DFT results

When delafossite AgInO2 (R-3m) is calculated with DFT (r2SCAN), the a is 3.284 Å and the length of lattice vector c is 18.951 Å. Measurements on it find a = 3.277, c = 18.887 Å (3-layer polytype, powder XRD).

We ran r2SCAN+rVV10 on pyromorphite (Pb5P3O12Cl) and found that its a is 9.957 Å and its length of lattice vector c is 7.282 Å. As measured, it has a = 9.993 Å (apatite).

We ran DFT-LDA on the barium erbium zinc oxide BaEr2ZnO5 (Pnma, #62) and found that its a is 12.026 Å, its b lattice parameter is 5.573 Å and its length of lattice vector c is 6.881 Å. As measured, BaEr2ZnO5 (Pnma) has a = 12.298, b = 5.694, c = 7.045 Å (diffraction, on the paper's own axes).

When Cd2SiO4 (Fddd) is calculated with LAK, the a is 6.068 Å, the b lattice parameter is 9.919 Å and the length of lattice vector c is 11.980 Å. As measured, Cd2SiO4 (Fddd) has a = 6.011 Å (single crystal, single-crystal X-ray diffraction, on the paper's own axes).

When wolframite InTaO4 (P2/c) is calculated with AM05, the a is 4.839 Å, the b lattice parameter is 5.813 Å, the length of lattice vector c is 5.166 Å and the interaxial angle β is 91.27 deg. When InTaO4 (P2/c) is measured, a = 4.832 Å (powder XRD, on the paper's own axes).

We ran HSE06+D3 on GaGd4SbS9 (Aea2, #41) and found that its a is 13.397 Å, its b lattice parameter is 13.716 Å and its length of lattice vector c is 13.901 Å. Measurements on GaGd4SbS9 (Aea2) find a = 13.573, b = 13.896, c = 14.098 Å (293 K, diffraction, on the paper's own axes).

When Ba4Ru3O10 (Cmce) is calculated with DFT (PBE), the a is 5.808 Å, the b lattice parameter is 13.323 Å and the length of lattice vector c is 13.228 Å. In the lab, it shows a = 5.774 Å (single crystal, 300 K, single-crystal X-ray diffraction, on the paper's own axes).

We ran PBE+D3 on D024 TiPd3 (P63/mmc) and found that its a is 5.478 Å and its length of lattice vector c is 8.944 Å. In the lab, it shows a = 5.48 Å (hexagonal).

When the calcium magnesium silicide CaMgSi (Pnma, #62) is calculated with HSEsol, the a is 7.415 Å, the b lattice parameter is 4.401 Å and the length of lattice vector c is 8.227 Å. When it is measured, a = 7.476, b = 4.426, c = 8.301 Å (powder XRD, on the paper's own axes).

We ran DFT (r2SCAN) on Rh (Fm-3m) and found that its a is 3.800 Å. Experiment gives it a = 3.804 Å (cF4).

When the barium tantalum selenide Ba3Ta2Se9 (P2_1/c, #14) is calculated with BEEF-vdW, the a is 7.493 Å, the b lattice parameter is 12.701 Å, the length of lattice vector c is 17.937 Å and the interaxial angle β is 96.99 deg. In the lab, it shows a = 7.358, b = 12.374, c = 17.593 Å (monoclinic Ba3TM2Se9 type, 273 K, single-crystal XRD, on the paper's own axes).

When the terbium boride TbB2 (P6/mmm, #191) is calculated with HSEsol, the a is 3.279 Å and the length of lattice vector c is 3.861 Å. In the lab, TbB2 (P6/mmm) shows a = 3.29, c = 3.878 Å (AlB2 type).